Calculated properties

formula	symmetry	system	measured	theory	remark	result
KLaTi2O6	Amm2	at 4 GPa	-	PBE	-	theoretical smallest direct gap 2.114 eV
Al12Sb3PAs8	Cm	+1.5% biaxial strain in the (001) plane, other dimensions held	-	PBE0@PBE	-	theoretical smallest direct gap 2.586 eV
orthorhombic Pb2Hg3S4Se	Imm2	-	-	PBEsol	-	theoretical smallest direct gap 0.530 eV
hexagonal In2BN3	P63mc	-	-	PBE	-	theoretical smallest direct gap 0.304 eV
PbGeSSe	Pmn21	-	-	HSE06	doubtful: the step to a band edge, which was taken from another method's bands, may not hold here	theoretical smallest direct gap 0.704 eV
tetragonal Pb2ZrTiO6	P4/mmm	started as Pmmm	-	HSE06	-	theoretical smallest direct gap 2.887 eV; energy relative to the P4/mmm structure 0.00 meV/atom
monoclinic LiAg7O4	C2/m	+3% biaxial strain in the (100) plane	-	PBE0@PBE	-	theoretical smallest direct gap 1.858 eV
orthorhombic HfZrO4	Cmmm	-	-	LDA (VWN)	-	theoretical smallest direct gap 3.595 eV
orthorhombic Ca3SiO	Imma	+2% biaxial strain in the (001) plane	unstrained Ca3SiO (Imma): band gap = 0.87 eV (powder, diffuse reflectance)	HSE06@PBE	-	theoretical smallest direct gap 0.805 eV
orthorhombic Ba3SnTi2O9	Amm2	-	-	TPSS	-	theoretical smallest direct gap 2.750 eV
orthorhombic Cs2PbSnI6	Pmc21	-0.75% biaxial strain in the (001) plane	CsPb0.5Sn0.5I3 (alloy, Pnma): band gap = 1.34 eV (film, optical absorption)	HSE06@PBE	-	theoretical smallest direct gap 2.771 eV
hexagonal La2O3	P-3m1	-1.5% biaxial strain in the (0001) plane	La2O3 (C-form, Ia-3): optical gap = 5.6 eV (film, onset of strong absorption, UV absorption edge)	HSE06@PBE	-	theoretical smallest direct gap 5.817 eV
MgZn3S4	P3m1	-1.5% biaxial strain in the (0001) plane	Zn0.75Mg0.25S (alloy, P63mc): band gap = 3.95 eV (film, 300 K, optical transmission)	HSE06	-	theoretical smallest direct gap 3.610 eV
As4P3Br3	-	nanosheet, +2.4% uniaxial strain along a shortest lattice vector	-	HSE06@PBE	-	theoretical smallest direct gap 1.397 eV
TiO2(B)	-	+2.4% biaxial strain in the (001) plane	unstrained TiO2 (anatase, I41/amd): smallest direct gap = 3.5 eV	PBE0	-	theoretical smallest direct gap 5.192 eV
trigonal WMo3Se2Te6	P3m1	-	-	HSE06	-	theoretical smallest direct gap 1.332 eV